Calculated properties

HSE06 hybrid DFT run on InScAlAs3 (Imm2) finished: calculated E_g^dir = 1.939 eV
DFT-LDA run on TiSnS3Se (P3m1, no. 156) (remark: doubtful: the gap is so narrow that the bands may be crossed or inverted) finished: calculated energy band gap = 0.05 eV
MACE-MPA-0 (machine-learned potential) run on LiAu7O4 (C2/m) finished: bulk elastic modulus = 70 GPa
optB88-vdW run on HfSiC2 (P6_3mc, no. 186) finished: effective mass of electrons = 0.54 m0
SevenNet-l3i5 (machine-learned potential) run on Ti3Nb3Al2C4 (P-3m1) (remark: without LO-TO splitting) finished: highest Γ-point phonon frequency = 662 cm^-1
PET-OMat-S (machine-learned potential) run on Ti2TaW3 (P3m1, no. 156), (0001) biaxial strain, ε = +1.6% finished: volume per atom = 16.8 A^3/atom
DFT (PBEsol) run on spinel Mg2VO4, FM state finished: spin polarization ratio near the Fermi energy = 99.86 %, largest local magnetic moment (spin contribution) = 0.943 μ_B
DFT-LDA run on WMoSe4 (P-6m2), -1% biaxial strain in the (0001) plane finished: calculated E_g^dir = 1.367 eV [observed: unstrained WMoSe4 (alloy, P63/mmc): smallest direct gap 1.56 eV (optical absorption at room temperature)]